Calculated properties

Formula, Symmetry, Case, Method, Remark, Formation energy per atom [eV per atom], experiment
ordered W0.5Mo0.5O3, P4mm, -, DFT-PBEsol, -, -2.12, -
Mg2PtSi, P63/mmc, -, DFT-PBEsol, -, -0.65, -
SnPb3Se4, -, sheet, DFT-PBEsol, -, -0.41, -
Cu2Sb (dicopper antimonide), P4/nmm, -, DFT (LDA), doubtful: it includes the strain energy of another functional's geometry, 0.05, formation enthalpy = -0.04 eV/atom (thermochemical compilation)
tetragonal diiron arsenide, -, -, DFT-PBE, -, -0.07, -
BaPd2PAs, P4mm, -, DFT-PBE, doubtful: it includes the strain energy of another functional's geometry, -0.76, -
TaIrTe4 (tantalum iridium tetratelluride), Pmn21, -, PBE+D3(BJ), -, -0.34, -
LaAsI6, R3, -, PBE+D3(BJ), -, -1.16, -
InGaO3, R-3, -, WC, doubtful: it includes the strain energy of another functional's geometry, -1.72, -
NbVN2, P-6, -, PET-MAD-S 1.6 (machine-learned potential), -, -1.21, -
Y2Ge2O7 (yttrium digermanate), C2/m, -, vdW-DF-cx, doubtful: it includes the strain energy of another functional's geometry, -2.69, -
InGa2Al2Sb5, Cm, -, DFT-PBE, -, -0.16, -
NiAs-type IrSn, P63/mmc, -, DFT-PBE, doubtful: it includes the strain energy of another functional's geometry, -0.17, -
Ga5N2PAs2, Cm, -, DFT-PBE, -, -0.21, -
SbSBr (antimony sulfide bromide), Pnma, -, r2SCAN+D3(BJ), doubtful: it includes the strain energy of another functional's geometry, -0.64, -
KRbHfCl6, F-43m, -, DFT-PBE, -, -2.03, -
ordered Cd0.5Zn0.5Te, R3m, -, PET-OMat-S (machine-learned potential), -, -0.45, -
TiGaO3, R3c, -, DFT-PBEsol, -, -2.35, -
Be2BiI, P3m1, -, DFT (r2SCAN), doubtful: it includes the strain energy of another functional's geometry, 0.18, -
chalcopyrite NaPN2, I-42d, -, DFT-PBEsol, -, -0.75, -
NiSO, R3m, "sheet, 1 layer", DFT (LDA), -, -0.46, -
ordered Zr0.5Ti0.5O2, Pmmm, -, SCAN, doubtful: it includes the strain energy of another functional's geometry, -3.53, ZrTiO4 (Pbcn): formation enthalpy = -2024.1 kJ/mol (298 K)
Nb2WMo2, R-3m, -, DFT-PBEsol, -, -0.09, -
LaY2ScO6, R3, -, DFT-PBE, -, -3.49, -
Zr2TaSi9C12, P31m, -, SevenNet-l3i5 (machine-learned potential), -, -0.11, -
ordered In0.25Ga0.75Te, I-42m, -, PET-MAD-S 1.6 (machine-learned potential), -, -0.26, -
In3Se2S, Cm, "2D sheet, 1L", PET-OMAD-S+D3(BJ) (machine-learned potential), -, -0.38, -
SbScSe2Te, R3m, "2D sheet, 1L", PBE+D3(BJ), -, -0.73, -
Pt2AgCu4Al3, Cm, -, DFT-PBE, -, -0.34, -
SrPbZrTiO6, Pmm2, -, rSCAN, doubtful: it includes the strain energy of another functional's geometry, -3.11, -
ordered Zr0.75Ti0.25Li, I4mm, -, DFT-PBEsol, -, 0.11, -
CsRbLu2Se4, C2/m, -, PET-OMat-S (machine-learned potential), -, -1.69, -